| crystal | symmetry | system | method | remark | electron affinity (EA) [eV] | measured |
|---|---|---|---|---|---|---|
| monoclinic cesium tin chloride | - | (001) surface plane, film thickness 23.0 Å | mBEEF | - | 3.17 | CsSnCl3 (Pm-3m): electron affinity = 3.47 eV (film, IPES aligned with DFT DOS) |
| HgCd2S2Te | I-4m2 | (100) surface plane, film thickness 4.3 Å | r2SCAN+D4 | - | 4.08 | - |
| SnInI3 | R-3 | (11-20) surface plane, film thickness 8.0 Å | DFT-LDA | - | 3.81 | - |
| SnLi2K2Te4 | - | (110) thin film, film thickness ~9 Å, plane indexed on the ordered lattice, S replacing the outermost Te atoms | N12-SX | - | 3.35 | - |
| strontium trisulfide (SrS3) | Aea2 | (010) surface plane, film thickness 16.1 Å | LAK | - | 3.52 | - |
| TlCdCrCl6 | P312 | (11-20) surface, 9.7 Å film | r2SCAN meta-GGA | - | 5.53 | - |
| HfPtS4 | C2/m | sheet, 2 layers | MS-B86bl | - | 4.66 | - |
| MgHgS2 | Pna21 | (100) surface, 14.2 Å film | vdW-DF2 | - | 4.41 | - |
| rhombohedral chromium(III) chloride | - | 2D sheet, thickness of 2 layers | vdW-DF-cx | - | 4.95 | - |
| CuScSrTe3 | Cmcm | (110) surface plane, film thickness 12.1 Å | GAM | - | 3.65 | - |
| SrAg2S2 | P-3m1 | (0001) surface, 6.9 Å film | DFT (PBEsol) | - | 3.64 | - |
| CoAuNa2O4 | Amm2 | (010) surface plane, film thickness 7.2 Å | HSE06 hybrid DFT | not the ground state | 2.85 | - |